DFT results

Calculations on a neutral manganese antisite on the scandium site in Sc₂MnS₄ in Fd-3m (28-atom supercell) with HISS (remark: not the ground state) yield a calculated largest spacing between adjacent energy levels near the Fermi level of 1.620 eV, a calculated energy gap between occupied and unoccupied states of 0.149 eV, a total magnetic moment per cell of 24 μ_B and a highest spin moment of any atom of 4.541 μ_B.
With B3PW91, we obtain for Mg₂CdZnTe₄ in I-42m a calculated largest spacing between adjacent energy levels near the Fermi level of 2.672 eV and a calculated energy gap between occupied and unoccupied states of 2.672 eV.
In experiments on Sn2TiO4 (P42/mbc), the optical gap is 1.5 eV (roughly, the onset of the photovoltage, at an unstated temperature, by surface photovoltage spectroscopy, on a powder). With DFT-HSE06, we obtain for rhodium at the titanium position in Sn₂TiO₄ in P4₂/mbc (1 out of 4) a calculated largest spacing between adjacent energy levels near the Fermi level of 1.487 eV and a calculated energy gap between occupied and unoccupied states of 0.000 eV.
Calculations on CsKCd2P2 in P-3m1 with r2SCAN0 yield a calculated largest spacing between adjacent energy levels near the Fermi level of 1.833 eV and a calculated energy gap between occupied and unoccupied states of 1.833 eV.
With DFT-HSE06, we obtain for PbZrO3 in Pbam a calculated largest spacing between adjacent energy levels near the Fermi level of 3.871 eV and a calculated energy gap between occupied and unoccupied states of 3.871 eV.
With DFT-r2SCAN, we obtain for a neutral gold monovacancy in Cs₂AuAs in Cmcm (32-atom supercell) (remark: doubtful: the moment doesn't fit the electron count, so bands are partly filled on this k-mesh) a calculated largest spacing between adjacent energy levels near the Fermi level of 1.004 eV and a calculated energy gap between occupied and unoccupied states of 0.000 eV.
With r2SCAN0, we obtain for pyrite-type SiN₂ a calculated largest spacing between adjacent energy levels near the Fermi level of 8.081 eV and a calculated energy gap between occupied and unoccupied states of 8.081 eV.
As measured, undoped MgCu2SiS4 (Pmn21) has an optical gap of 3.2 eV (at an unstated temperature, by diffuse reflectance). With DFT-PBEsol, we obtain for arsenic at the copper position in wurtzite-stannite MgCu₂SiS₄ (1 out of 8) a calculated largest spacing between adjacent energy levels near the Fermi level of 1.203 eV and a calculated energy gap between occupied and unoccupied states of 1.203 eV.
Calculations on selenium at the tellurium position (next to 2 Cd and 2 Hg) in Cd₄HgS₃Te₂ in Cm (1 out of 6) with DFT-HSE06 yield a calculated largest spacing between adjacent energy levels near the Fermi level of 1.042 eV and a calculated energy gap between occupied and unoccupied states of 1.042 eV.
As measured, YTaO4 (C2/c) has an optical gap of 5.0 eV (single crystal, absorption edge from Tauc plots of polarized transmittance). Calculations on M-YTaO₄ in C2/c with mBJ yield a calculated largest spacing between adjacent energy levels near the Fermi level of 5.337 eV and a calculated energy gap between occupied and unoccupied states of 5.337 eV.
With DFT-HSE06, we obtain for a neutral hydrogen monovacancy (site 1 of 2) in GeSH₂ in Cm (36-atom supercell) (remark: doubtful) a calculated largest spacing between adjacent energy levels near the Fermi level of 1.075 eV.
With DFT-HSE06, we obtain for a neutral Cl vacancy in RbMnCl2Br in I4/mcm (30-atom cell) a calculated largest spacing between adjacent energy levels near the Fermi level of 4.237 eV and a calculated energy gap between occupied and unoccupied states of 0.000 eV.
With PBE0, we obtain for a neutral hydrogen monovacancy in BaHSI in P6₃mc (32-atom supercell) (remark: doubtful) a calculated largest spacing between adjacent energy levels near the Fermi level of 2.798 eV.
Experimentally, undoped Si (Fd-3m) has a band gap of 1.11 eV (300 K). Calculations on niobium on a lattice site in Si (1 out of 32) with LC-ωPBE yield a calculated largest spacing between adjacent energy levels near the Fermi level of 0.788 eV, a calculated energy gap between occupied and unoccupied states of 0.000 eV, a total magnetic moment per cell of 1 μ_B and a highest spin moment of any atom of 0.676 μ_B.
With RS-DDH, we obtain for N substituting for O in BaB2GeO6 in R-3 (1 in 24) a calculated largest spacing between adjacent energy levels near the Fermi level of 4.891 eV, a calculated energy gap between occupied and unoccupied states of 4.891 eV, a total magnetic moment per cell of 1 μ_B and a highest spin moment of any atom of 0.513 μ_B.
Calculations on chlorine at the sulfur position (site 5 of 10) in AgZn₃InS₅ in P1 (1 out of 20) with DFT-r2SCAN yield a calculated largest spacing between adjacent energy levels near the Fermi level of 0.976 eV and a calculated energy gap between occupied and unoccupied states of 0.237 eV.
Calculations on zinc at the gallium position in Ga₂Ti₂O₇ in P2₁/c (1 out of 8) with DFT-HSE06 yield a calculated largest spacing between adjacent energy levels near the Fermi level of 2.625 eV, a calculated energy gap between occupied and unoccupied states of 2.149 eV, a total magnetic moment per cell of 1 μ_B and a highest spin moment of any atom of 0.745 μ_B.
Measurements on undoped NiWO4 (monoclinic wolframite, P2/c) find a band gap of 3.0 eV (powder, 300 K, optical absorption). Calculations on bismuth at the nickel position in wolframite NiWO₄ (1 out of 4) with B3LYP (remark: not the ground state; doubtful: the cell isn't fully relaxed) yield a calculated largest spacing between adjacent energy levels near the Fermi level of 2.461 eV, a calculated energy gap between occupied and unoccupied states of 0.694 eV, a total magnetic moment per cell of 5 μ_B and a highest spin moment of any atom of 1.681 μ_B.
With HISS, we obtain for selenium at the sulfur position in NaScS₂ in R-3m (1 out of 14) a calculated largest spacing between adjacent energy levels near the Fermi level of 3.190 eV and a calculated energy gap between occupied and unoccupied states of 3.190 eV.
With revPBE0, we obtain for a neutral magnesium monovacancy in MgAl₄O₇ in C2/c (48-atom supercell) a calculated largest spacing between adjacent energy levels near the Fermi level of 4.083 eV, a calculated energy gap between occupied and unoccupied states of 2.353 eV, a total magnetic moment per cell of 2 μ_B and a highest spin moment of any atom of 0.750 μ_B.
With DFT-HSE06, we obtain for scandium at the titanium position in TiSn₃SSe₇ in P3m1 (1 out of 4) a calculated largest spacing between adjacent energy levels near the Fermi level of 0.754 eV and a calculated energy gap between occupied and unoccupied states of 0.000 eV.
In experiments on undoped SiC (6H, P63mc), the band gap is 3.0 eV (UV-Vis-NIR transmission). Calculations on sulfur at the carbon position (site 1 of 3) in 6H-SiC (1 out of 24) with PBE0 (remark: doubtful: the cell, or its vacuum, may be too small for this result) yield a calculated largest spacing between adjacent energy levels near the Fermi level of 1.473 eV.
Calculations on Cs3RhF6 in R-3 with SOGGA11 (remark: doubtful: this method may have relaxed the cell to another structure than the given one) yield a calculated largest spacing between adjacent energy levels near the Fermi level of 1.922 eV and a calculated energy gap between occupied and unoccupied states of 1.922 eV.
Calculations on In substituting for Sn (site 2 of 3) in Sn3PtS3Se5 in P3m1 (1 in 9) with DFT-HSE06 yield a calculated largest spacing between adjacent energy levels near the Fermi level of 0.568 eV and a calculated energy gap between occupied and unoccupied states of 0.000 eV.